First-principles data

Calculations on CsTi3Bi5 in P6/mmm with r²SCAN+rVV10 yield a bulk elastic modulus of 32 GPa.

Calculations on monoclinic Sc6SiSe5 in C2/m with RPBE yield a N adsorption energy (RPBE) of -0.70 eV.

With r2SCAN, we obtain for rhombohedral ScSbO3 in R3m a self-trapped hole level depth of 1.90 eV and a hole self-trapping energy of 0.46 eV.

Calculations on the (10-17) rhombohedral Ca4Ga2As2Te3 surface in R-3m with r²SCAN+rVV10 yield a surface formation energy of 0.53 J m⁻².

Calculations on monoclinic Li17In21O40 in Cm with r2SCAN yield a G of 59 GPa and a tensile modulus of 150 GPa.

With r²SCAN+rVV10, we obtain for Ba2SiTe4 in P21/m a theoretical density of 5.20 g/cm³, an E_hull (compound itself excluded from the hull) of 3 meV atom⁻¹ and a cohesive energy (E_coh) of 4.04 eV atom⁻¹. Experimentally, it has a density of 5.2 g/cm³ (monoclinic, calculated from lattice parameters, X-ray).

With r2SCAN, we obtain for NdAuIn in P-62m (remark: 4f moments left out) a net spin moment of 0.00 μ_B/atom.

Calculations on monoclinic Zn2SnGe2O8 in C2/c with r2SCAN yield a ΔHf of -1.69 eV atom⁻¹.

With r2SCAN, we obtain for the (001) orthorhombic Th2MoN3 surface in Immm a surface formation energy of 1.52 J m⁻².

With r²SCAN+rVV10, we obtain for monoclinic CdSnO2(OH)2 in C2/m a bulk elastic modulus of 105 GPa.

With r2SCAN, we obtain for the (10-11) surface of Sr3VO4(AsO4) in R3 (remark: a learned potential puts a cut that couldn't be used 0.07 J/m² lower) a semilocal EA of 0.91 eV and an ionisation potential from a semi-local functional of 5.26 eV.

Calculations on the (100) orthorhombic Ba4ZnO surface in Cmcm with r2SCAN yield a r2SCAN E_ads(NH3, molecular) of -0.70 eV.

Calculations on the (102) surface of VCu in P4/nmm with r2SCAN yield a surface formation energy of 2.18 J m⁻².

Calculations on the (0001) hexagonal IrBe3 surface in P63/mmc with r2SCAN yield a surface formation energy of 1.70 J m⁻².

Calculations on the (110) surface of RuSbAs in Pmn21 with r2SCAN yield a r2SCAN E_ads(H2, molecular) of -0.64 eV.

With r²SCAN+rVV10, we obtain for tetragonal Ti4TaWRe2Cd2 in P4mm a net spin moment of 0.00 μ_B/atom.

Calculations on the (0001) hexagonal Mn2FeN3 surface in P63/mmc with r2SCAN yield a WF of 4.15 eV.

With RPBE, we obtain for the (111) tetragonal NbZn2Ga surface in P4/mmm an energy of adsorption of CO (GGA-RPBE) of -1.85 eV.

Calculations on orthorhombic zinc hydroxyfluoride in P212121 with HSE06 yield a volume of 9.1 Å3/atom. Measurements on Zn(OH)F (Pnma) find a volume of 9.38 Å³/atom (diffraction).

Calculations on orthorhombic NdYGe2 in Pmn21 with r2SCAN yield a mean E_vac for a set of vacancies of 1.93 eV.

With r²SCAN+rVV10, we obtain for orthorhombic Ba6Sr3In2As6Te3 in Aem2 a theoretical density of 5.06 g/cm³, an E_hull (compound itself excluded from the hull) of 54 meV atom⁻¹ and a cohesive energy (E_coh) of 3.95 eV atom⁻¹.

With r²SCAN+rVV10, we obtain for tetragonal Sr3MgGeTe2 in P4/nmm a G of 25 GPa and a tensile modulus of 62 GPa.

With r²SCAN+rVV10, we obtain for RhBi3 in Im-3 a volume of 28.2 Å3/atom.

Calculations on the (131) surface of Ti3Ni2Si3 in Cmcm (no spin) with r2SCAN yield a WF of 4.53 eV.